First-principles data

As measured, unstrained CaFeOS (P63mc) has a volume of 17.29 Å³/atom (293 K, diffraction). When CaFeOS (space group P21) (-1.2% isotropic strain within the (100) plane) is calculated with r2SCAN, the volume is 17.2 Å³ per atom.